CAM-B3LYP gives BeAg2SnTe2Se2 (space group C2) a theoretical band gap of 3.76 eV.
DFT (PBEsol) gives GaAl3N4 (space group P-43m) (+1.5% biaxial strain in the (111) plane) a theoretical band gap of 3.09 eV. Measurements on Al0.75Ga0.25N (alloy, wurtzite, P63mc) find a band gap of 5.25 eV (film, 300 K, deep-UV photoluminescence).